At the PET-MAD-S 1.6 (machine-learned potential) level, NaLi3TiS4 (P-43m) shows a minimum optical phonon frequency ω_min at the Γ point (imaginary modes negative) of 114.7 cm⁻¹.

At the HISS level, diamond cubic Si (Fd-3m) (remark: without LO-TO splitting) shows an ω_max(Γ) of 544 cm⁻¹. Experiment gives it a highest zone-centre phonon of 520 cm⁻¹ (diamond cubic, single crystal, micro-Raman).

According to vdW-DF-cx, AlIr₂Sn₂ (P3̄m1) has an average DOS within approximately ±0.2 eV of the Fermi level of 0.238 states/eV per atom.

At the DFT-LDA level, Lu₂Te₃ (P2₁/m) shows a computed energy gap of 0.75 eV.